Simulation summary

Q: What does PET-MAD-S 1.6 (machine-learned potential) give for Ru2 Y2 Zn1 (Immm, #71) (+2.4% shear strain between [010] and [100]) (remark: without LO-TO splitting)?
A: The top zone-centre optical mode is 210 1/cm.

Task: estimate the DFT-r2SCAN result for As1 Au1 C2 Mo4 (P-6m2, #187) (on the lattice of Ta4AuC2As) (remark: doubtful).
Answer: basal-plane ρe-ph at 300 K 110.4 μΩ-cm, c-axis resistivity due to electron-phonon scattering at 300 K 193.7 μΩ-cm, electron-phonon mass enhancement parameter λ 1.376 and electronic mean free path at T = 300 K 1.133 nm

Task: estimate the DFT-PBEsol result for Hg1 Mg1 S2 (Pmc21, #26).
Answer: mh* (harmonic average over directions) 0.465 mₑ, Voigt–Reuss–Hill shear modulus 16.35 GPa, polycrystalline Young's modulus (Hill) 44.84 GPa, ν_VRH 0.371, longitudinal sound velocity vl (polycrystalline) 3.989 km/s and polycrystalline transverse sound velocity 1.804 km/s

Q: What does HSE12s give for Ir1 Nb2 Pt5 (I4/mmm, #139) (-3% uniaxial strain along [100]) (remark: without LO-TO splitting)?
A: The top zone-centre optical mode is 202 1/cm.

Q: What does DFT (LDA) give for Al1 O4 W1 (Cmmm, #65) (-1% biaxial strain in the (001) plane)?
A: The cell volume per atom is 9.6 A^3/atom.
In experiments on unstrained Al1 O4 W1 (C2/m), the volume is 9.78 Å³/atom (diffraction).

Task: estimate the PET-MAD-S 1.6 (machine-learned potential) result for P1 Si1 Tl1 (R3m, #160).
Answer: elastic stiffness coefficient c44 27.66 GPa, ν_VRH 0.286, longitudinal sound velocity vl (polycrystalline) 4.259 km/s, polycrystalline transverse sound velocity 2.329 km/s and θD^el 265.3 K

Q: What does DFT-r2SCAN give for F2 K1 Mg2 Na1 O10 Sn4 (C2/m, #12) (remark: without LO-TO splitting)?
A: The top zone-centre optical mode is 773 1/cm.

Q: What does DFT-HSE06 give for P1 Rb3 (P63/mmc, #194)?
A: The cell volume per atom is 40.9 A^3/atom.

Task: estimate the DFT-PBEsol result for N1 Nb1 V2 (C2/m, #12).
Answer: formation energy from the elements -0.82 eV/atom

Q: What does PET-OMat-S (machine-learned potential) give for N1 Ni1 Zr3 (Cmcm, #63) (remark: without LO-TO splitting)?
A: The top zone-centre optical mode is 478 1/cm.

Task: estimate the MGGAC result for S2 Sb2 Te1 (R3m, #160) (remark: doubtful).
Answer: mh* (harmonic average over directions) 1.302 mₑ

Q: What does rVV10 give for C1 In2 Sc2 (R-3m, #166) (remark: doubtful: it includes the strain energy of another functional's geometry)?
A: The formation energy from the elements is -0.45 eV/atom.

Q: What does DFT (LDA) give for Bi2 S2 Sn1 Te2 (R3m, #160)?
A: The formation energy from the elements is -0.32 eV/atom.

Task: estimate the SCAN result for PtGeSi (F-43m).
Answer: N(E) within ~0.2 eV of EF 0.394 states/eV per atom and avg. Fermi velocity vF 9.305 10⁵ m/s

Q: What does PET-OMat-S (machine-learned potential) give for Ge1 Rb2 Se1 Te1 (P21/m, #11) (remark: without LO-TO splitting)?
A: The top zone-centre optical mode is 241 1/cm.

Task: estimate the DFT-r2SCAN result for MgCdZn3S5 (R3m) (-1% biaxial strain in the (0001) plane) (remark: without LO-TO splitting).
Answer: top zone-centre optical mode 404 1/cm

Task: estimate the MACE-MPA-0+D3(BJ) (machine-learned potential) result for Ga2 P4 Si1 Zn1 (I-42m, #121).
Answer: formation energy from the elements -0.35 eV/atom

Task: estimate the vdW-DF2 result for Ag1 Cu1 Hg1 S4 Sn1 (I-4, #82) (+1% biaxial strain in the (100) plane).
Answer: strain energy 0.596 meV atom⁻¹ and mean in-plane stress (negative in compression) 0.399 GPa

Q: What does DFT-PBEsol give for K2 Mg1 S1 Te2 Zn1 (Cm, #8)?
A: The formation energy from the elements is -0.96 eV/atom.

Task: estimate the DFT-r2SCAN result for Ag3 Cl6 Cu1 Na2 (C2, #5) (remark: doubtful).
Answer: average high-frequency dielectric constant 3.139 and n_avg (long-wavelength limit, mean over directions) 1.772

Task: estimate the mBEEF result for Al2 N4 Sc1 Y1 (P2/m, #10).
Answer: mh* (harmonic average over directions) 0.475 mₑ

Task: estimate the DFT-PBEsol result for NiAs-type ScTe (P63/mmc, #194) (-2% biaxial strain in the (11-20) plane) (remark: doubtful).
Answer: avg. Fermi velocity vF 3.096 10⁵ m/s

Q: What does SevenNet-l3i5 (machine-learned potential) give for WRu3Ge4 (R3)?
A: The formation energy from the elements is -0.24 eV/atom.

Q: What does DFT-r2SCAN give for Pb3 Se2 Sn3 Te4 (C2/m, #12) (+3% biaxial strain in the (010) plane) (remark: without LO-TO splitting)?
A: The top zone-centre optical mode is 138 1/cm.

Task: estimate the DFT-r2SCAN result for scheelite-type BaWO4 (I41/a) (-3% biaxial strain in the (001) plane).
Answer: unit-cell parameter a 5.475 Å, c-axis length 13.10 Å, volumetric mass density 6.516 g/cc, average nearest-neighbour interatomic distance 1.935 Å, minimum first-shell coordination distance d_min of Ba 2.713 Å and maximum distance from Ba to its first-shell neighbors 2.762 Å
When unstrained BaWO4 (I41/a) is measured, a = 5.629, c = 12.728 Å (polycrystal, 97% dense, X-ray diffraction at room temperature). When unstrained BaWO4 (tetragonal, I41/a) is measured, the density is 6.4 g/cm³.

Q: What does DFT-PBEsol give for As3 Ga4 In1 P2 (R3m, #160)?
A: The mh* (harmonic average over directions) is 0.100 mₑ, the Voigt–Reuss–Hill shear modulus is 41.70 GPa, the polycrystalline Young's modulus (Hill) is 104.6 GPa, the elastic stiffness coefficient c11 is 133.0 GPa and the elastic stiffness coefficient c12 is 42.66 GPa.

Task: estimate the DFT-r2SCAN result for Mo1 Ni10 V1 (P-1, #2).
Answer: volumetric mass density 9.277 g/cc, average nearest-neighbour interatomic distance 2.453 Å, unit-cell parameter a 4.343 Å, lattice parameter b 5.557 Å, c-axis length 6.108 Å and mean V–neighbor distance (12 nearest neighbors) 2.482 Å

Q: What does DFT (LDA) give for In2AlGaN3Sb (Cm) (remark: doubtful)?
A: The N(E) within ~0.2 eV of EF is 0.263 states/eV per atom.

Task: estimate the HISS result for TaRh2Ga (I4/mmm).
Answer: wavenumber of the lowest-lying optical phonon at the Brillouin zone centre (negative if imaginary) 133.1 1/cm

Task: estimate the DFT-HSE06 result for Ni3AgAu2In6 (R-3).
Answer: N(E) within ~0.4 eV of EF 0.366 states/eV per atom

Task: estimate the DFT-PBEsol result for Ba2 O4 V1 (I4/mmm, #139) (+1% biaxial strain in the (100) plane).
Answer: cell volume per atom 14.6 A^3/atom

Q: What does DFT-PBEsol give for Cd1 Hg1 S3 Se1 Zn2 (Pm, #6)?
A: The cell volume per atom is 22.7 A^3/atom.